DFT results

RPBE predicts that Ba2LaNbO6 (C2/m) (+1% biaxial strain in the (001) plane) has a hole eff. mass (directional harmonic avg.) of 1.786 m_0.
SevenNet-0 (machine-learned potential) predicts that Mg3Na2P2S (P4/mmm) (-2.4% biaxial strain in the (001) plane, other dimensions held) has an energy relative to the unstrained structure of 10.59 meV atom⁻¹ and a half-trace of the in-plane stress tensor (compression negative) of -3.866 GPa.
r2SCAN meta-GGA gives GaCuAsCl (I212121) an average electron effective mass of 0.12 m_0.
DFT (PBEsol) gives magnesium tin nitride (P3m1) a C44 of 48.17 GPa.
DFT (PBEsol) predicts that delta1-molybdenum mononitride (-3% biaxial strain in the (0001) plane) has a V/N of 9.5 A^3/atom. As measured, unstrained MoN (P63mc) has a volume of 10.01 Å³/atom (diffraction).
r2SCAN meta-GGA gives SnSi5 (P21/m) (-2% biaxial strain in the (001) plane) a V/N of 21.6 A^3/atom.
DFT (PBE) gives Ga2WB2 (Imm2) (-0.8% biaxial strain in the (100) plane) a longest B–neighbour distance in the first coordination sphere of 1.705 Å and an out-of-plane strain ε_⊥ for the (100) orientation of 0.524 %.
r2SCAN meta-GGA gives Al4NP3 (R3m) a V/N of 17.8 A^3/atom.
PBE+U gives V2ZnAg2F14 (C2/m) a magnetization M of 0.00 Bohr magnetons per atom.
DFT (PBEsol) gives MnCaSi (P4/nmm) a magnetization M of 0.60 Bohr magnetons per atom.
PET-MAD-S 1.6 (machine-learned potential) predicts that Co3IrRu2Ta2 (C2/m) (+0.75% biaxial strain in the (001) plane) has a V/N of 13.5 A^3/atom.
PET-OMAD-S (machine-learned potential) predicts that Ge2SnSiN4 (I-4) has a V/N of 13.8 A^3/atom.